Calculated properties

DFT (PBEsol) run on Mo3Ti4N7 (C2/m, #12) finished: average Mo-site bond length (6 nearest neighbors) = 2.172 angstrom
DFT (PBE) run on HZO (P-4m2, #115), ε_biax = +2.4% in the (001) plane finished: out-of-plane strain normal to (001) = -0.834 %
DFT-LDA run on MgCd3S4 (Amm2, #38), [001] axis strained uniaxially by -3% finished: calculated band-gap energy = 1.5 eV
PET-OMat-S (machine-learned potential) run on potassium arsenide (Fm-3m, #225), ε_biax = +1% in the (110) plane finished: V/N = 35 Å3/atom; vs lab value: unstrained K3As (P63/mmc): volume = 36.99 Å³/atom (diffraction)
PW91 run on V2Al5 (P4/mbm, #127) finished: calculated band-gap energy = 0.0 eV
CHGNet 0.3.0 (machine-learned potential) run on M'-type dysprosium tantalate, [010] axis strained uniaxially by -3% (remark: not the ground state) finished: E_strain = 3.820 meV/atom, uniaxial tensile stress (negative in compression) = -3.302 GPa
DFT-LDA run on Al2AsP (P-4m2, #115), [001] axis strained uniaxially by +3% finished: E_strain = 4.882 meV/atom, uniaxial tensile stress (negative in compression) = 2.576 GPa
MACE-MPA-0+D3(BJ) (machine-learned potential) run on Sr3ZrTi2O9 (P-3m1, #164), applied [11-20]–[0001] shear of +0.75% finished: E_strain = 0.245 meV/atom, tangential stress = 0.817 GPa